Simulation summary

Pb₃CdSn₂Te₆ (lead cadmium tin telluride) (Cmmm) was studied in LDA (remark: doubtful: it includes the strain energy of another functional's geometry), where its ΔEf equals -0.28 eV per atom.
Within r2SCAN+D3(BJ), NbWS2Se2 (P3m1) (remark: doubtful) is found to have a density of electronic states g(E) within roughly 0.4 eV on either side of the Fermi level of 0.355 states/eV per atom.
Within TPSS, HfPtSe4 (P2/m) (remark: doubtful: it includes the strain energy of another functional's geometry) is found to have a ΔEf of -0.77 eV per atom.
HfTaN₂ (hafnium tantalum nitride) (P4/mmm) was studied in PBE, where its density of electronic states g(E) within roughly 0.2 eV on either side of the Fermi level equals 0.399 states/eV per atom and its ⟨vF⟩ equals 9.105 10⁵ m/s.
WTiSi₂ (tungsten titanium silicide) (P-6m2) was studied in LDA (remark: without LO-TO splitting), where its maximum zone-center phonon frequency (no LO-TO splitting) equals 432 cm⁻¹.
Within PBEsol, CoNiCu (I4mm) (+0.5% uniaxial strain along [110]) is found to have a density of electronic states g(E) within roughly 0.2 eV on either side of the Fermi level of 0.871 states/eV per atom, a ⟨vF⟩ of 3.246 10⁵ m/s, a DOS spin polarization near EF of -63.71 %, a highest spin moment of any atom of 1.668 Bohr magnetons, a total energy per atom referenced to zero strain of 0.133 meV/atom and an applied uniaxial stress (σ > 0 for tension) of 0.776 GPa.
Cd₃SeTe₂ (P3m1) (-2.4% uniaxial strain along [0001]) was studied in LDA, where its average transverse strain equals 0.759 %.
Within PET-OMAD-S+D3(BJ) (machine-learned potential), BaAlBO₃F₂ (P-62c) (-1.5% uniaxial strain along [0001]) is found to have a total energy per atom referenced to zero strain of 0.761 meV/atom and an applied uniaxial stress (σ > 0 for tension) of -1.423 GPa.
rock-salt MgSe (Fm-3m) (+1.2% biaxial strain in the (111) plane) was studied in PBEsol (remark: without LO-TO splitting), where its maximum zone-center phonon frequency (no LO-TO splitting) equals 181 cm⁻¹.
Within PBEsol, YFe₄Al₈ intermetallic (I4/mmm) (-1.6% biaxial strain in the (001) plane) (remark: doubtful) is found to have a total energy per atom referenced to zero strain of 7.492 meV/atom.
Within LDA, In₃SbS₂Se₄ (Cm) is found to have an orientationally averaged effective hole mass (harmonic average) of 0.500 m_0.
wurtzite-stannite MgCu₂SiSe₄ (-4.5% uniaxial strain along [100], other dimensions held) was studied in PBEsol, where its orientationally averaged effective hole mass (harmonic average) equals 0.390 m_0, its total energy per atom referenced to zero strain equals 14.59 meV/atom and its applied uniaxial stress (σ > 0 for tension) equals -4.795 GPa.
When Mg (P63/mmc) is measured, the volume is 23.79 Å³/atom (diffraction). Within PBE+D3, hcp Mg (P63/mmc) is found to have a volume of 22.0 Å³/atom.
MgZn₄SSe₄ (Imm2) was studied in PET-MAD-S 1.6+D3(BJ) (machine-learned potential), where its Hill-averaged shear modulus GH equals 27.93 GPa and its polycrystalline Young's modulus (Hill) equals 72.98 GPa.
In the lab, unstrained PbSnO3 (Fd-3m) shows a band gap of 2.8 eV (powder, UV-vis diffuse reflectance). cubic perovskite PbSnO3 (Pm-3m) (+2% uniaxial strain along [001], other dimensions held) was studied in rSCAN, where its theoretical minimum direct band gap equals 3.015 eV.
TaW2ReSe8 (Pmm2) (-1.6% uniaxial strain along [001]) was studied in PBE+D3(BJ), where its unit cell dimension a equals 3.344 Å, its cell parameter along the b axis equals 12.47 Å, its c equals 5.639 Å, its density equals 9.655 g/cm^3, its nearest-neighbor distance averaged over all atoms equals 2.530 Å and its min. Se–1NN distance equals 2.511 Å.